{"formula": "Mg15Rh3CuHg2", "sg": "C2/m, No. 12", "xc": "SOGGA", "volume [Å³/atom]": 19}
{"formula": "La2GaAl2Si3", "sg": "Pm", "xc": "HSE", "volume [Å³/atom]": 21}
{"formula": "Ag3Zn6Ga2BO12", "sg": "I222, No. 23", "xc": "r²SCAN", "volume [Å³/atom]": 12}
{"formula": "TaW4Mo", "sg": "P21/m, No. 11", "xc": "MACE-MPA-0 (machine-learned potential)", "volume [Å³/atom]": 16}
{"formula": "WCoGe", "sg": "Pnma, No. 62", "xc": "GGA-PBEsol", "volume [Å³/atom]": 13}
{"formula": "Ga3AlAs4", "sg": "Fmm2", "xc": "GFN1-xTB (tight binding)", "volume [Å³/atom]": 23}
{"formula": "Ba3SrCa4Sn4", "sg": "Pm, No. 6", "xc": "r²SCAN", "volume [Å³/atom]": 37}
{"formula": "AlGa3Se4TeS", "sg": "Pm, No. 6", "xc": "GGA-PBEsol", "volume [Å³/atom]": 28}
{"formula": "MgPbSe2", "sg": "C2/m, No. 12", "xc": "HSE", "volume [Å³/atom]": 25}
{"formula": "Nb2Te3", "sg": "C2/m, No. 12", "xc": "PET-OMAD-S (machine-learned potential)", "volume [Å³/atom]": 24}
{"formula": "V5InC2", "sg": "Immm, No. 71", "xc": "GGA-PBEsol", "volume [Å³/atom]": 12}
{"formula": "BeCd3TeSe3", "sg": "R3m, No. 160", "xc": "PET-MAD-S 1.6 (machine-learned potential)", "volume [Å³/atom]": 27}
{"formula": "NaNiO2", "sg": "P21/c, No. 14", "xc": "GGA-PBEsol", "volume [Å³/atom]": 10, "observed": "NaNiO2 (C2/m): volume = 9.98 Å³/atom (diffraction)"}
{"formula": "Ti2CPb", "sg": "C2/m", "xc": "HSE12s", "volume [Å³/atom]": 15}
{"formula": "ordered HgSe0.2Te0.8", "sg": "I-4, No. 82", "xc": "Stillinger-Weber (force field)", "volume [Å³/atom]": 33}
{"formula": "Pt2Pd10AsP", "sg": "I4/mmm", "xc": "PET-MAD-S 1.6 (machine-learned potential)", "volume [Å³/atom]": 15}